First-principles data

formula, symmetry, system, expt., functional, volume [Å³/atom]
strontium mercury arsenide SrHg2As2, "P-3m1, No. 164", -, -, DFT (LDA), 24.5
Cd5S4Se, "Cm, No. 8", -, -, DFT-PBEsol, 25.5
LaYC2I2, "Cm, No. 8", (001) in-plane biaxial strain of +1.2%, -, PBE+D3(BJ), 26.1
Zr2Br3Cl5, "P1, No. 1", (001) in-plane biaxial strain of +2%, -, DFT (LDA), 27.6
FePt2Al, P4/mmm, -, -, DFT-PBE, 14.4
Ba2CaTi3O9, P4/mmm, -, -, DFT-PBE, 12.7
sodium palladium arsenide Na2PdAs2, "Cmcm, No. 63", -, -, DFT-PBE, 23.3
MgPb, P63/mmc, -, -, EAM (force field), 29.8
Pt4GeSi3, "Pmc21, No. 26", -, -, DFT-PBE, 15.8
scandium niobium oxide ScNbO4, "Cmmm, No. 65", -, -, DFT-r2SCAN, 11.9
β-MnO2, -, (001) in-plane biaxial strain of -2.4%, unstrained MnO2 (P42/mnm): volume 9.21 Å³/atom (diffraction), MACE-MPA-0 (machine-learned potential), 9.5
hafnium titanium molybdenum silicide Hf2TiMoSi4, "Pmmm, No. 47", P = 12 GPa, -, DFT-PBE, 14.8
rubidium copper nickel fluoride RbCuNiF6, "C2/c, No. 15", -, -, PBE+U, 15.1
α-cristobalite-type CO2, -, P = 9 GPa, "CO2 (Pa-3) at ambient pressure: volume 14.82 Å³/atom (150 K, diffraction)", DFT-r2SCAN, 7.1
GeSi11, Cm, +3.6% biaxial strain in the (001) plane, -, Tersoff (force field), 21.1
BaGeO3, "Amm2, No. 38", -, -, DFT-PBE, 15.1
intermetallic Ru3Ni, "Pmmm, No. 47", -, -, DFT-PBEsol, 12.7
Cd4SSe2Te, "P3m1, No. 156", (0001) in-plane biaxial strain of +0.5%, -, DFT-r2SCAN, 29.7
In2B3N3P2, "Cm, No. 8", P = 5 GPa, -, DFT-r2SCAN, 11.4
Cs, Fm-3m, -, "Cs (Im-3m): volume 110.45 Å³/atom (5 K, diffraction)", PBE+D3(BJ), 110.7
O3-NaCoO2, R-3m, +1% uniaxial strain along [1-100], -, PET-MAD-S 1.6+D3(BJ) (machine-learned potential), 9.2
TiTaCoAl3, Amm2, +1.5% biaxial strain in the (010) plane, -, DFT-r2SCAN, 14.9
zirconium niobium nitride Zr2NbN3, "P-3m1, No. 164", -, -, DFT-PBEsol, 11.3
Tl3AsSe2S, "Cm, No. 8", -, -, DFT-r2SCAN, 29.4
SnCO4, "Cc, No. 9", (001) in-plane biaxial strain of -2%, -, PET-MAD-S 1.6+D3(BJ) (machine-learned potential), 11.5
Sc3CoB2C2, "Imm2, No. 44", (010) in-plane biaxial strain of -0.5%, -, PET-OMat-S (machine-learned potential), 11.9
alpha-Al2O3, -, P = 6 GPa, "Al2O3 (R-3c) at ambient pressure: volume 8.47 Å³/atom (300 K, diffraction)", PET-OMat-S (machine-learned potential), 8.5
NbFe6Ge6, P6/mmm, no spin, NbFe6Ge6 (P6/mmm): volume 13.40 Å³/atom (diffraction), revPBE, 13.3
intermetallic TiNbCuAl5, "P4/mmm, No. 123", (001) in-plane biaxial strain of +1%, -, DFT-r2SCAN, 15.7
Sb4SeTe5, Cm, at 1 GPa, -, r2SCAN+D3(BJ), 30.9
La2Si2O7, P21/m, +0.5% biaxial strain in the (001) plane, unstrained La2Si2O7 (P-1): volume 13.17 Å³/atom (diffraction), DFT-r2SCAN, 14.9
InGa2As2Bi, "P3m1, No. 156", -, -, DFT-PBE, 28.8